First-principles data

PBEsol gives NaAgMgSiTe4 in I-4 a V/N of 32.0 Å³/atom.

MS1 gives ZrMoC in P31m (remark: doubtful: it includes the strain energy of another functional's geometry) a formation energy from the elements of -0.37 eV atom⁻¹.

SevenNet-0 (machine-learned potential) predicts that Na2GeSeTe in P21/m, #11 has a min. optical phonon freq. at Γ (imag. as negative) of -26.82 cm-1.

Measurements on AsPO4 (Pnma) find a volume of 12.71 Å³/atom (diffraction). PBEsol predicts that AsPO4 in Cmcm, #63 has a V/N of 13.0 Å³/atom.

r2SCAN gives Mo5Ir in Cmmm, #65 a density of states within about 0.2 eV of the Fermi energy of 1.054 states/eV per atom.

LDA gives Ti3W in Pm-3n a density of states within about 0.2 eV of the Fermi energy of 1.775 states/eV per atom.

LDA gives LaAg2Ga2 in I4/mmm, #139 a V/N of 19.8 Å³/atom.

PBEsol predicts that TlIn4Cl2Br3 in C2/m, #12 (remark: doubtful: the cell and its end members may not have kept one structure) has a mixing energy relative to Tl5Cl2Br3 and In5Cl2Br3 in the C2/m structure of -0.201 meV/atom.

PET-MAD-S 1.6 (machine-learned potential) gives CsRbNaAlH6 in F-43m (-1% biaxial strain in the (001) plane) a V/N of 14.9 Å³/atom.

PBEsol gives Sc3Co2Sn in P4/mmm a density of states within about 0.4 eV of the Fermi energy of 0.603 states/eV per atom, a near-E_F spin polarization of 4.62 %, a largest normal-mode wavenumber at the simulation cell's Brillouin-zone center of 281.9 cm-1 and a largest on-site spin moment of 0.257 Bohr magnetons.

PET-OMAD-S (machine-learned potential) gives V4InC2As in P-6m2, #187 an incompressibility of 169 GPa.

PET-MAD-S 1.6 (machine-learned potential) gives Zn2HfO4 in Fd-3m, #227 a V/N of 11.5 Å³/atom.